monoclinic CaTi₁₂O₇ [P2/m] / a learned potential, on a structure that the potential relaxed and DFT didn't / volume of the MLFF-optimized structure without DFT optimization 13.21 Å³ per atom / MLIP formation energy (MLIP-relaxed structure, no DFT relaxation) -1.992 eV per atom / MLP-predicted formation energy with respect to competing phases for a structure relaxed by the MLP only, without DFT 97 meV atom⁻¹
cubic Ti₁₂SnSi₃O₄ [Im3̄] / a learned potential, on a structure that the potential relaxed and DFT didn't / volume of the MLFF-optimized structure without DFT optimization 13.50 Å³ per atom / MLIP formation energy (MLIP-relaxed structure, no DFT relaxation) -1.368 eV per atom / MLP-predicted formation energy with respect to competing phases for a structure relaxed by the MLP only, without DFT 127 meV atom⁻¹
NaZr2N3 [Immm] / a learned potential, on a structure that the potential relaxed and DFT didn't / volume of the MLFF-optimized structure without DFT optimization 12.17 Å³ per atom / MLIP formation energy (MLIP-relaxed structure, no DFT relaxation) -1.458 eV per atom / MLP-predicted formation energy with respect to competing phases for a structure relaxed by the MLP only, without DFT 40 meV atom⁻¹
Ta16InS3 [P4mm] / a learned potential, on a structure that the potential relaxed and DFT didn't / volume of the MLFF-optimized structure without DFT optimization 17.94 Å³ per atom / MLIP formation energy (MLIP-relaxed structure, no DFT relaxation) -0.265 eV per atom / MLP-predicted formation energy with respect to competing phases for a structure relaxed by the MLP only, without DFT 87 meV atom⁻¹
tetragonal KPt₈Si₆ [P4/mmm] / a learned potential, on a structure that the potential relaxed and DFT didn't / volume of the MLFF-optimized structure without DFT optimization 16.99 Å³ per atom / MLIP formation energy (MLIP-relaxed structure, no DFT relaxation) -0.492 eV per atom / MLP-predicted formation energy with respect to competing phases for a structure relaxed by the MLP only, without DFT 157 meV atom⁻¹
rhombohedral Sc₂HfC₂Bi₂ [R3̄m] / a learned potential, on a structure that the potential relaxed and DFT didn't / volume of the MLFF-optimized structure without DFT optimization 19.29 Å³ per atom / MLIP formation energy (MLIP-relaxed structure, no DFT relaxation) -0.737 eV per atom / MLP-predicted formation energy with respect to competing phases for a structure relaxed by the MLP only, without DFT 33 meV atom⁻¹
Ti4TaW3Hg2 [P4mm] / a learned potential, on a structure that the potential relaxed and DFT didn't / volume of the MLFF-optimized structure without DFT optimization 16.98 Å³ per atom / MLIP formation energy (MLIP-relaxed structure, no DFT relaxation) -0.024 eV per atom / MLP-predicted formation energy with respect to competing phases for a structure relaxed by the MLP only, without DFT 128 meV atom⁻¹
cubic Ta₃W₃OsIr [Im3̄] / a learned potential, on a structure that the potential relaxed and DFT didn't / volume of the MLFF-optimized structure without DFT optimization 16.15 Å³ per atom / MLIP formation energy (MLIP-relaxed structure, no DFT relaxation) -0.206 eV per atom / MLP-predicted formation energy with respect to competing phases for a structure relaxed by the MLP only, without DFT 116 meV atom⁻¹
orthorhombic Ti₁₀Si₅Te₂ [Ccce] / a learned potential, on a structure that the potential relaxed and DFT didn't / volume of the MLFF-optimized structure without DFT optimization 16.39 Å³ per atom / MLIP formation energy (MLIP-relaxed structure, no DFT relaxation) -0.707 eV per atom / MLP-predicted formation energy with respect to competing phases for a structure relaxed by the MLP only, without DFT 43 meV atom⁻¹
cubic NiAu₃ [Pm3̄m] / a learned potential, on a structure that the potential relaxed and DFT didn't / volume of the MLFF-optimized structure without DFT optimization 15.33 Å³ per atom / MLIP formation energy (MLIP-relaxed structure, no DFT relaxation) 0.053 eV per atom / MLP-predicted formation energy with respect to competing phases for a structure relaxed by the MLP only, without DFT 53 meV atom⁻¹
rhombohedral ScHfVAl₃ [R3m] / a learned potential, on a structure that the potential relaxed and DFT didn't / volume of the MLFF-optimized structure without DFT optimization 17.44 Å³ per atom / MLIP formation energy (MLIP-relaxed structure, no DFT relaxation) -0.415 eV per atom / MLP-predicted formation energy with respect to competing phases for a structure relaxed by the MLP only, without DFT 12 meV atom⁻¹
orthorhombic K₂YF₅ [Cmcm] / a learned potential, on a structure that the potential relaxed and DFT didn't / volume of the MLFF-optimized structure without DFT optimization 16.30 Å³ per atom / MLIP formation energy (MLIP-relaxed structure, no DFT relaxation) -3.658 eV per atom / MLP-predicted formation energy with respect to competing phases for a structure relaxed by the MLP only, without DFT 116 meV atom⁻¹; vs measured: K2YF5 (Pnma): volume 16.20 Å³/atom (293 K, diffraction)
trigonal NaZr₃B₅ [P3̄m1] / a learned potential, on a structure that the potential relaxed and DFT didn't / volume of the MLFF-optimized structure without DFT optimization 12.98 Å³ per atom / MLIP formation energy (MLIP-relaxed structure, no DFT relaxation) -0.825 eV per atom / MLP-predicted formation energy with respect to competing phases for a structure relaxed by the MLP only, without DFT 74 meV atom⁻¹
cubic KBa₂AlSe₄ [P2₁3] / a learned potential, on a structure that the potential relaxed and DFT didn't / volume of the MLFF-optimized structure without DFT optimization 31.40 Å³ per atom / MLIP formation energy (MLIP-relaxed structure, no DFT relaxation) -1.765 eV per atom / MLP-predicted formation energy with respect to competing phases for a structure relaxed by the MLP only, without DFT 119 meV atom⁻¹
monoclinic Na₃Mo₃Sb₂As [P2₁/m] / a learned potential, on a structure that the potential relaxed and DFT didn't / volume of the MLFF-optimized structure without DFT optimization 22.25 Å³ per atom / MLIP formation energy (MLIP-relaxed structure, no DFT relaxation) -0.268 eV per atom / MLP-predicted formation energy with respect to competing phases for a structure relaxed by the MLP only, without DFT 64 meV atom⁻¹
tetragonal LiBaGe₂ [P4/mmm] / a learned potential, on a structure that the potential relaxed and DFT didn't / volume of the MLFF-optimized structure without DFT optimization 30.75 Å³ per atom / MLIP formation energy (MLIP-relaxed structure, no DFT relaxation) -0.216 eV per atom / MLP-predicted formation energy with respect to competing phases for a structure relaxed by the MLP only, without DFT 366 meV atom⁻¹